AlNi<sub>12</sub>P<sub>3</sub> (P4/mmm, no. 123), +1.6% biaxial strain in (100), no Poisson relaxation / r²SCAN / near-Fermi-level density of states (DOS, window half-width ≈ 0.4 eV): 0.770 states/eV per atom / strain-induced change in total energy: 7.783 meV atom⁻¹ / direction-averaged in-plane stress σ<sub>ip</sub> (positive for tension): 7.077 GPa
Nb2Se9 (C2/c) / rev-vdW-DF2 / theoretical electronic band gap: 0.43 eV
CuCaAsF (P4/nmm, no. 129), uniaxial strain ε = -0.5% along [100] / r²SCAN+D3(BJ) / near-Fermi-level density of states (DOS, window half-width ≈ 0.2 eV): 0.352 states/eV per atom / strain-induced change in total energy: -0.023 meV atom⁻¹ / axial stress under uniaxial loading (tensile positive): -0.369 GPa
Zn<sub>3</sub>Sr<sub>2</sub>Ge<sub>5</sub> (P-4m2, no. 115) / GGA-PBEsol / volume: 20.8 Å³ per atom
3R-tantalum disulphide, (0001)-plane biaxial strain: -0.5% / DFT-LDA / volume: 17.8 Å³ per atom; vs experiment: unstrained TaS2 (Fmm2): volume 35.06 Å³/atom (diffraction)
SnPt<sub>4</sub>Sr<sub>2</sub>GeSi<sub>2</sub> (P-4m2, no. 115) / TPSS / near-Fermi-level density of states (DOS, window half-width ≈ 0.2 eV): 0.434 states/eV per atom
C26H18N4Ni (Cmc21), at 1.5 GPa / r²SCAN+rVV10 / volume: 8.4 Å³ per atom; vs experiment: C26H18N4Ni (Cmc21) at ambient pressure: volume 9.38 Å³/atom (150 K, diffraction)
FeBi2F8 (C2/m), +0.5% biaxial strain in the (001) plane / PET-OMat-S (machine-learned potential) / volume: 15.3 Å³ per atom
C<sub>2</sub>N<sub>2</sub>O<sub>6</sub>S<sub>2</sub> (C2/c, no. 15), 6 GPa / HSE06+D3(BJ) / theoretical electronic band gap: 5.27 eV
Sc<sub>4</sub>CSeS<sub>2</sub> (P-1, no. 2) / BEEF-vdW / near-Fermi-level density of states (DOS, window half-width ≈ 0.4 eV): 0.347 states/eV per atom
InBaP (P6<sub>3</sub>/mmc, no. 194) / GGA-PBEsol / near-Fermi-level density of states (DOS, window half-width ≈ 0.2 eV): 0.478 states/eV per atom
InSrPbSbO<sub>6</sub> (F-43m, no. 216), at the lattice parameters of PbSrBiSbO<sub>6</sub> / HLE17 (remark: doubtful) / hole conductivity effective mass (directional harmonic mean): 1.658 m₀
HgCdS<sub>2</sub> (Pna2<sub>1</sub>, no. 33), (001)-plane biaxial strain: +0.75% / HSE / volume: 26.0 Å³ per atom
HgLi<sub>2</sub>GeS<sub>2</sub>Se<sub>2</sub> (Fmm2, no. 42), (001)-plane biaxial strain: -1% / HSE / theoretical direct gap E<sub>g</sub>,dir: 2.208 eV / strain-induced change in total energy: 0.932 meV atom⁻¹ / direction-averaged in-plane stress σ<sub>ip</sub> (positive for tension): -0.660 GPa
Zr4Mo4SiGe3 (Pm) / BLYP (remark: doubtful: it includes the strain energy of another functional's geometry) / formation energy per atom: -0.46 eV per atom
GaCo<sub>4</sub>Mn<sub>3</sub> (P4/mmm, no. 123) / r²SCAN / maximum atom-resolved spin moment: 3.113 μB
SnCo<sub>7</sub> (Fm-3m, no. 225) / GGA-PBEsol / volume: 11.4 Å³ per atom
BN (boron nitride) (P-6m2, no. 187), uniaxial strain ε = +3% along [1-100] / GFN1-xTB (tight binding) / strain-induced change in total energy: 19.20 meV atom⁻¹ / axial stress under uniaxial loading (tensile positive): 21.91 GPa
PtIrNi (P3m1) / SevenNet-0 (machine-learned potential) / elastic tensor component C<sub>44</sub>: 45.07 GPa / Voigt-Reuss-Hill Poisson ratio ν<sub>VRH</sub>: 0.384 / speed of sound (longitudinal, polycrystalline): 4.456 km/s / polycrystalline transverse sound velocity: 1.931 km/s / Debye temperature Θ<sub>D</sub> from the average sound velocity: 269.9 K
Ru<sub>4</sub>Co<sub>8</sub>Nb<sub>3</sub>Hf (Pm-3m, no. 221) / SevenNet-l3i5 (machine-learned potential) / elastic tensor component C<sub>11</sub>: 163.0 GPa / elastic tensor component C<sub>12</sub>: 227.0 GPa / elastic tensor component C<sub>44</sub>: 41.47 GPa
PuF3 (P63/mmc) / HISS / net spin moment: 1.25 Bohr magnetons per atom
Ni<sub>2</sub>MnNb (I4/mmm, no. 139) / MACE-MPA-0 (machine-learned potential) / volume: 12.9 Å³ per atom
Sc6TeSe (Amm2), +2% biaxial strain in the (001) plane / HSE / theoretical electronic band gap: 0.00 eV
YMn2P2 (I4/mmm) / PBEsol+DMFT / maximum dynamically screened moment of a d shell in the paramagnetic state: 0.660 μB / maximum instantaneous local moment of a d shell: 1.979 μB / quasiparticle mass enhancement factor m*/m<sub>b</sub>: 1.724